compound  symmetry  system  method  remark  result  measured
Rb3La3S3Te2Se  Cm  -  HISS  -  transverse acoustic velocity v_T in polycrystalline form 2.129 km s⁻¹; Debye temperature Θ_D from the average sound velocity 216.3 K  -
B3PSb2  P3m1  -  PBEsol  -  calculated E_g 0.4 eV  -
Ba2ZnTe2F2  P-4m2  -  SevenNet-0 (machine-learned potential)  -  bulk elastic modulus 36 GPa  -
antiperovskite Sc3InN  -  uniaxial strain ∥ [111]: -2%  HSE06  -  volume 17 Å^3/atom  unstrained Sc3InN (Pm-3m): volume = 17.60 Å³/atom (diffraction)
rhombohedral BaTiO3  -  uniaxial strain ∥ [11-20]: +0.5%  LDA  -  strain energy per atom 0.212 meV atom⁻¹; stress along the uniaxial loading direction (positive for tension) 1.053 GPa  -
pyroxene-type BiGaO3  -  +0.75% isotropic strain within the (010) plane  PET-OMAD-S (machine-learned potential)  -  strain energy per atom 0.559 meV atom⁻¹; ⟨σ_∥⟩ (tension positive) 0.878 GPa  -
Nb4CuAg  P4mm  -  PET-OMAD-S (machine-learned potential)  -  ω_max(Γ) of the simulation cell 222.3 cm^-1; mixing enthalpy with respect to P4/nmm Nb2Cu and P4/nmm Nb2Ag 7.501 meV atom⁻¹  -
9R perovskite BaSiO3  -  under uniaxial strain of -4.5% in the [1-100] direction, other dimensions fixed  r2SCAN+D4  without LO-TO splitting  maximum zone-center phonon frequency (no LO-TO splitting) 839 cm^-1  -
Y2Mn3RuSi4  C222  -  r²SCAN  -  magnetic moment per atom 0.8 μB per atom  -
Li2AcAlTe2SeS  Cm  -  r²SCAN  -  directionally averaged hole effective mass (harmonic mean) 0.642 m_0; ω_max(Γ) of the simulation cell 434.3 cm^-1; mixing enthalpy with respect to Cm Li2AcAlSe3S and Cm Li2AcAlTe3S 6.649 meV atom⁻¹  -
LaY4Si2O12  C2/m  -  HSE06  -  volume 13 Å^3/atom  -
Mg2PN3  Cmc21  -  N12  -  low-frequency dielectric constant 9  -
HgSnSe  Cmme  -  rVV10  without LO-TO splitting  maximum zone-center phonon frequency (no LO-TO splitting) 137 cm^-1  -
Mg3GaN  Pm-3m  -  AM05  without LO-TO splitting  maximum zone-center phonon frequency (no LO-TO splitting) 496 cm^-1  -
Hf2TiN2  R-3m  -  PET-MAD-S 1.6 (machine-learned potential)  -  arithmetic mean of the Voigt and Reuss shear moduli 125.8 GPa; E_VRH 308.9 GPa; C11 358.8 GPa; C12 88.38 GPa; C13 109.0 GPa; C33 369.8 GPa  -
AgMg2GaS4  I-42m  -  PBEsol  doubtful  directionally averaged hole effective mass (harmonic mean) 2.033 m_0  -